intermetallic Fe7Pt in #47 by PET-OMat-S (machine-learned potential) => G_VRH 71.03 GPa, polycrystalline Young's modulus (Hill) 179.4 GPa, polycrystalline Poisson's ratio ν (Hill average) 0.263, longitudinal acoustic velocity (polycrystalline average) 4.729 km/s, isotropic aggregate V_S 2.682 km/s, Debye temperature from elastic wave velocities 384.4 K
InSnO3 (indium tin oxide) in #162 by HSE06 => energy at which optical absorption first reaches 10 per micrometre 3.718 eV, R at 589 nm 11.81 %, refractive index n (λ = 589 nm) 2.047, k at 589 nm 0.000, refractive index n (λ = 193 nm) 1.742, k at 193 nm 0.835
intermetallic HfNi6Al in #38, fixed HfPd6Al cell by r2SCAN => density of states N(E) averaged over approximately E_F ± 0.4 eV 0.777 states/eV per atom, near-E_F spin polarization -33.53 %, highest spin magnetic moment among all atomic sites 0.451 μ_B
CsFeI3 (cesium iron iodide) in #194, collinear AFM, moments changing sign from one (0001) plane to the next by HSE06 => net magnetization 0.00 Bohr magnetons per atom
Cs2NaFeBr6 in Fm-3m by PET-OMat-S (machine-learned potential) (remark: not the ground state) => heat of formation -1.37 eV/atom
intermetallic SrLaRu2Pb2 in #99 by HSE06 => stiffness matrix element C44 14.01 GPa, polycrystalline Poisson's ratio ν (Hill average) 0.284, longitudinal acoustic velocity (polycrystalline average) 3.241 km/s, isotropic aggregate V_S 1.781 km/s, Debye temperature from elastic wave velocities 198.3 K
LaLi2BiS4 (lanthanum lithium bismuth sulfide) in #10 by r2SCAN (remark: doubtful) => average electron effective mass 0.42 m₀
BaAg2 in Imma, on the lattice of BaZn2 by PBEsol => Debye temperature from elastic wave velocities 176.6 K
Sr3Ru2O7 (bilayer strontium ruthenate) in #139, under biaxial strain of -1.6% in the (001) plane by r2SCAN => volume 12.9 A^3/atom [measured: unstrained Sr3Ru2O7 (I4/mmm): volume = 12.96 Å³/atom (diffraction)]
PtSn4S8Se2 in P3m1 by LDA => theoretical bandgap energy 0.26 eV
GeO2 (germanium dioxide) in #12 by SevenNet-0 (machine-learned potential) => volume 22.2 A^3/atom [measured: GeO2 (P42/mnm): volume = 9.26 Å³/atom (diffraction)]
Xe (xenon) in #194 by rVV10 => volume 54.4 A^3/atom
NbAgCu4 in F-43m by MS1 => density of states N(E) averaged over approximately E_F ± 0.2 eV 0.419 states/eV per atom
baddeleyite-type TaNO by r2SCAN0 => theoretical bandgap energy 4.18 eV [measured: band gap = 2.25 eV (powder, optical)]
CaAg2SnS4 in I-42m by r2SCAN => heat of formation -0.81 eV/atom
LaSb (lanthanum antimonide) in #123 by vdW-DF (remark: doubtful: it includes the strain energy of another functional's geometry) => heat of formation -0.97 eV/atom [measured: LaSb (Fm-3m): formation enthalpy = -261.1 kJ/mol (300 K, direct-reaction isoperibol calorimetry)]
K3BiAs6Se12 in #147, under uniaxial strain of +2% in the [1-100] direction, other dimensions fixed by r2SCAN => average electron effective mass 0.36 m₀
K2PtI3Br in #38 by PBEsol => average electron effective mass 0.55 m₀
In5Te6 (indium telluride) in #12 by v2-sregTM => density of states N(E) averaged over approximately E_F ± 0.4 eV 0.312 states/eV per atom
intermetallic Mn4Co3Pt in #123 by PBEsol => minimum optical phonon frequency ω_min at the Γ point (imaginary modes negative) 87.73 cm⁻¹
intermetallic IrNi5Cu4 in #123 by SOGGA => theoretical bandgap energy 0.00 eV
AgAuGa2Se4 (silver gold gallium selenide) in #82, under uniaxial strain of +2.25% in the [100] direction, other dimensions fixed by HSE06 => theoretical bandgap energy 0.75 eV
lithium niobite (LiNbO2), +3% [1-100] uniaxial strain by B3PW91 => theoretical minimum direct energy gap 2.549 eV
Ge3Si3N8 in #5, fixed Sn3Si3N8 cell by PBEsol => average electron effective mass 0.23 m₀